We ran PET-OMat-S (machine-learned potential) on a (100)-oriented surface of titanium monosilicide (TiSi) (space group No. 65) (7.2 Å thick layer) and found that its surface energy is 1.48 J/m².
We ran GGA-PBEsol on lithium bismuthide (Li3Bi) (space group No. 71) and found that its volume is 18.3 Å³ per atom.
We ran PBE+D3(BJ) on an ultrathin sheet of PbHgTe2 (space group No. 160) (3-layer) (remark: doubtful) and found that its electron affinity is 4.75 eV.
When a (010)-oriented surface of TiIrSi2 (space group No. 11) (4.0 Å thick layer) is calculated with r²SCAN, the work function is 4.92 eV.
We ran r²SCAN on a neutral missing germanium atom (next to 2 Cr, 5 Ge and 3 Mo) in MoCr2Ge6 (space group No. 21) (periodic cell with 36 atoms) (remark: doubtful: the moment doesn't fit the electron count, so bands are partly filled on this k-mesh) and found that its net spin moment of the cell is 14.16 μB and its largest spin moment on one atom is 2.487 μB.
We ran GGA-PBE on the (11-20) surface of Sn3SeTe2 (space group P-3m1) (4.5 Å film) and found that its mean distance to the nearest neighbour is 2.875 Å, its distance between the film's outermost nuclei is 2.183 Å and its shortest distance between two atoms is 2.772 Å.
We ran r²SCAN on a (110)-oriented surface of niobium iron antimonide (NbFeSb) (space group No. 216) (4.2 Å thick layer) (remark: doubtful) and found that its surface energy is 1.98 J/m².
When a neutral missing ruthenium atom in ruthenium ditelluride (RuTe2) (space group No. 205) (in the tellurium-rich limit, using a cell of 24 atoms) is calculated with optB86b-vdW (remark: doubtful: it includes the strain energy of another functional's geometry), the formation energy is 1.19 eV.
We ran DFT-LDA on bromine substituting for oxygen in alpha-platinum dioxide (space group No. 164) (1 out of 18) (remark: doubtful: it includes the strain energy of another functional's geometry) and found that its substitution energy is 2.42 eV.
We ran GGA-PBEsol on the (001) surface of rock-salt PbTe (space group Fm-3m) (12.9 Å film) and found that its ionization energy is 4.57 eV. Measurements on PbTe (Fm-3m) find an ionisation energy of 5 eV (photoemission threshold).
When Cd2ZnS2Se (space group No. 119) is calculated with r²SCAN, the lattice constant a is 4.080 Å, the lattice constant c is 17.58 Å, the density is 4.918 g/cm³, the mean distance to the nearest neighbour is 2.474 Å and the shortest distance between two atoms is 2.376 Å.
We ran DFT-LDA on a neutral native nitrogen interstitial in GeSi5N8 (space group No. 6) (42-atom cell, μi = μi(pure element)) (remark: doubtful: it includes the strain energy of another functional's geometry) and found that its formation energy is 4.24 eV.
We ran GGA-PBEsol on a neutral niobium antisite on the sodium site in ilmenite sodium niobate (40-atom cell, μi = μi(pure element)) and found that its formation energy is 3.10 eV.
When yttrium phosphide (YP) (space group No. 139) is calculated with GGA-PBEsol, the volume is 22.0 Å³ per atom. In experiments on YP (Fm-3m), the volume is 22.69 Å³/atom (diffraction).
We ran GGA-PBEsol on the (110) surface of VTiTaC3 (space group I4mm) (8.6 Å film) and found that its density of states within about 0.2 eV of the Fermi level is 0.352 states/eV per atom.
When titanium substituting for aluminum in aluminum fluoride (AlF3) (space group No. 221) (1 out of 8) is calculated with GGA-PBEsol, the calculated widest gap near the Fermi level is 4.945 eV and the calculated gap between filled and empty levels is 0.000 eV. Experimentally, undoped AlF3 (R-3c) has a band gap of 11.0 eV (approximate value).
We ran GGA-PBE on a (001)-oriented surface of Mn2Ru3 (space group No. 71) (19.9 Å thick layer) (remark: not the ground state) and found that its surface energy is 2.72 J/m².
When a (10-10)-oriented surface of ZrTiN2 (space group No. 166) (5.4 Å thick layer) is calculated with GGA-PBE, the mean distance to the nearest neighbour is 1.998 Å, the distance between the film's outermost nuclei is 4.246 Å and the shortest distance between two atoms is 1.923 Å.
When CuPt-ordered Ga2AsSb (space group No. 160) is calculated with PBE+D3(BJ), the calculated band gap is 0.00 eV. Experimentally, GaAs0.5Sb0.5 (alloy, F-43m) has a band gap of 0.81 eV.
We ran PET-MAD-S 1.6 (machine-learned potential) on Au4Pb2As3Sb (space group No. 8) and found that its highest zone-centre vibration of the computed cell is 273.1 cm⁻¹.
We ran GGA-PBEsol on a neutral missing zirconium atom in a sheet of zirconium disulfide (ZrS2) (in the sulfur-rich limit, using a cell of 36 atoms) and found that its formation energy is 2.32 eV.
We ran GGA-PBE on sulfur substituting for nitrogen (next to 1 Ge and 2 Si) in Ge3Si3N8 (space group No. 174) (1 out of 24) and found that its substitution energy is 3.90 eV.
We ran revPBE on a (110) film of YPbPS (about 12 Å thick (on the ordered crystal's own axes)) and found that its calculated band gap is 0.00 eV.
When a substitutional tin dopant in germanium (Ge) (1 out of 32) is calculated with r²SCAN, the lattice constant a is 5.703 Å, the mean distance from the doped site to its 4 nearest neighbours is 2.598 Å and the change in volume per atom is 1.446 %.